According to SevenNet-0 (machine-learned potential), Hf2TaTiSi4 (Pm) (remark: without LO-TO splitting) has a highest phonon wavenumber at q = 0 (without LO–TO splitting) of 382 cm⁻¹. According to PBE, wurtzite CuCl (ε_[1-100] = -1%, uniaxial) (remark: without LO-TO splitting) has a highest phonon wavenumber at q = 0 (without LO–TO splitting) of 248 cm⁻¹. In experiments on unstrained CuCl (F-43m), the highest zone-centre phonon is 166 cm⁻¹ (4.2 K, inelastic neutron scattering). At the LDA level, In3GaSe4 (I-42m) (+1% biaxial strain in the (001) plane, other dimensions held) (remark: without LO-TO splitting) shows a highest phonon wavenumber at q = 0 (without LO–TO splitting) of 253 cm⁻¹. According to PBE, AgI (Fm-3m, no. 225) (remark: without LO-TO splitting) has a highest phonon wavenumber at q = 0 (without LO–TO splitting) of 51 cm⁻¹. Experiment gives AgI (P63mc) a highest zone-centre phonon of 112 cm⁻¹ (nanostructure, Raman scattering).